DFT results

Compound, Space group, Case, Theory, Volume [Å³/atom], lab value
CdHgAsI, #160, -, DFT-PBEsol, 34, -
zirconium silicate (ZrSiO4), #216, -, MACE-MPA-0 (machine-learned potential), 24, ZrSiO4 (I41/amd): volume = 10.88 Å³/atom (diffraction)
gallium phosphide (GaP), #166, ε_biax = +2% in the (11-20) plane, DFT-PBEsol, 21, unstrained GaP (F-43m): volume = 20.24 Å³/atom (diffraction)
InYN2, #160, -, DFT-PBEsol, 17, -